Computed values

The (20-1) face of Hf2BeSi (P21/m, No. 11) was studied in DFT-r2SCAN, where its work function equals 3.81 eV.

The (101) surface of NdNiSn (Pnma) (no spin) was studied in DFT-r2SCAN, where its surface energy equals 0.93 J m-2.

Within r2SCAN+U, Ca4MnO5 (I4/m, No. 87) is found to have an atomic volume of 13.2 A^3/atom.

Within r2SCAN+rVV10, Rb2NaAlO3 (P-1) is found to have an elastic shear modulus of 15 GPa and a Young modulus of 41 GPa.

Sb2Te2S (R-3m, No. 166) was studied in r2SCAN+rVV10, where its ρ equals 5.85 g/cm³, its formation energy ΔE_cp relative to the most competing phases equals 5 meV per atom and its atomization energy per atom equals 2.90 eV atom⁻¹.

Within a photovoltaic cell's simulation (drift-diffusion, with G0W0's gap and AMSET on r2SCAN's bands), Sr2Sn (Pnma, No. 62) (light: 638, lifetime: 1, gap: G0W0, bands: semilocal) is found to have a power conversion efficiency under 638 nm laser illumination of 13.5 %, a V_oc under 638 nm laser irradiation of 0.38 V, a short-circuit responsivity under a 638 nm laser of 515 mA/W and a FF under 638 nm laser irradiation of 68 %.

chalcopyrite MgSiN2 (I-42d) was studied in DFT-r2SCAN, where its net magnetic moment μ equals 0.00 μ_B/atom.

The (210) face of ErPtSi (Pnma, No. 62) was studied in DFT-r2SCAN, where its work function equals 3.90 eV.

Within a photovoltaic cell's simulation (drift-diffusion, with HSE06's gap and AMSET on r2SCAN's bands), YSb3Te6 (P21/m) is found to have a power conversion efficiency under 638 nm laser illumination of 4.43 %, a FF under 638 nm laser irradiation of 51 %, a short-circuit responsivity under a 638 nm laser of 514 mA/W and a V_oc under 638 nm laser irradiation of 0.17 V.

Within AMSET (on r2SCAN's bands), ordered ZnTe0.8Se0.2 (P3m1, No. 156) is found to have a μ_n in the cell of 233.7 cm²/(V s) and a μ_p in the cell of 118.1 cm²/(V s).

Within PBEsol+DMFT at 600 K with a fixed double counting, Fe6Ga (C2/m) (double counting: fixed, bands: pbesol, kelvin: 600) is found to have a magnetic-ion share of the DMFT DOS at the gap edge where that share is smaller (0 if gapless or if a wide band sets the gap) of 0.00 % and a mean long-time local moment on iron in dynamical mean-field theory of 1.82 μ_B.

BeZnSi2P4 (I-4, No. 82) was studied in AMSET (on r2SCAN's bands), where its μ_n in the cell equals 869.8 cm²/(V s) and its μ_p in the cell equals 403.0 cm²/(V s).

LaMn2P2 (I4/mmm, No. 139) (double counting: fixed, kelvin: 600) was studied in r2SCAN+DMFT at 600 K with a fixed double counting, paramagnetic, where its charge gap of the paramagnetic DMFT solution equals 0.0 eV and its maximum DMFT instantaneous local moment √⟨m_z²⟩ equals 2.90 μ_B.

Ni2FeO2(BO3) (Pbam, No. 55) was studied in r2SCAN+U, where its atomic volume equals 9.4 A^3/atom. In the lab, it shows a volume of 9.38 Å³/atom (diffraction).

NaBS2 (sodium metathioborate) (R-3c, No. 167) was studied in diffusion Monte Carlo on cohesion (with LDA's fixed nodes, against r2SCAN+rVV10), where its cohesive energy correction ΔE_coh from diffusion quantum Monte Carlo equals -0.16 eV atom⁻¹.

Within r2SCAN+U, Ag2ZnMnO4 (P2/c, No. 13) is found to have a ρ of 6.91 g/cm³ and a formation energy ΔE_cp relative to the most competing phases of -36 meV per atom.

Within the RPA on a reaction (on r2SCAN's orbitals), AgGaTe2 (I-42d) is found to have a RPA energy change for loss of Te as the solid element of 0.47 eV per Te atom.

half-Heusler hafnium nickel tin (F-43m, No. 216) was studied in DFT-HSE06, where its calculated VBM–CBM gap equals 0.47 eV. Experimentally, it has a band gap of 0.22 eV (half-Heusler, approximate, undoped).

Within DFT-r2SCAN, MgNi2-type ZrFe2 is found to have an E_f of -0.20 eV atom⁻¹. Experimentally, ZrFe2 (Fd-3m) has a formation enthalpy of -75 kJ/mol, or -0.2591 eV/atom (298.15 K, value recommended from a review of earlier thermodynamic measurements).

Within DFT-r2SCAN, antiperovskite Eu3PbO is found to have an E_f of -1.69 eV atom⁻¹.

high-temperature lanthanum borate was studied in derived from the RPA on formation and cohesion (on r2SCAN's orbitals), where its formation energy per oxygen atom in the random phase approximation equals -5.51 eV.

Within r2SCAN+DMFT at 600 K, NiCrO4 (nickel chromate) (Cmcm, No. 63) is found to have a magnetic-ion share of the DMFT DOS at the gap edge where that share is smaller (0 if gapless or if a wide band sets the gap) of 4 %.

Within r2SCAN+rVV10, CaFe5As3 (P21/m, No. 11) is found to have a net magnetic moment μ of 0.40 μ_B/atom.

CaGa2O4 (C2) was studied in DFT-r2SCAN, where its ρ equals 4.25 g/cm³, its formation energy ΔE_cp relative to the most competing phases equals 38 meV per atom and its atomization energy per atom equals 5.12 eV atom⁻¹.

The (110) face of TaW3 (Immm, No. 71) was studied in DFT-r2SCAN, where its work function equals 4.40 eV.

sudburyite (palladium antimonide) was studied in DFT-r2SCAN, where its bulk modulus B equals 115 GPa.

Within scattering in proportion to the density of states in r2SCAN, FeB2 (Pnma) (temperature: 900, doping: 20) is found to have a thermoelectric power for 10²⁰ electrons/cm³ at 900 K assuming a relaxation time inversely proportional to the density of states of -325 μV/K and a Seebeck coefficient at 900 K and a hole concentration of 10²⁰ cm⁻³ (scattering rate proportional to the DOS) of 253 μV/K.

Rb2P2S6 (Immm) was studied in DFT-r2SCAN, where its atomic volume equals 28.3 A^3/atom.

Within DFT-r2SCAN, CuP2 (copper diphosphide) (P21/c, No. 14) is found to have an E_f of -0.17 eV atom⁻¹. In experiments on CuP2 (P21/c), the formation enthalpy is -121 kJ/mol (298 K).

Within DFT-r2SCAN, Zr5Ru19P12 (P-62m) (no spin) is found to have an elastic shear modulus of 101 GPa and a Young modulus of 268 GPa.

Within DFT-r2SCAN, NaMgAs (P4/nmm, No. 129) is found to have an elastic shear modulus of 23 GPa and a Young modulus of 57 GPa.

Zr5Sn3S (P63/mcm, No. 193) was studied in DFT-r2SCAN, where its bulk modulus B equals 121 GPa.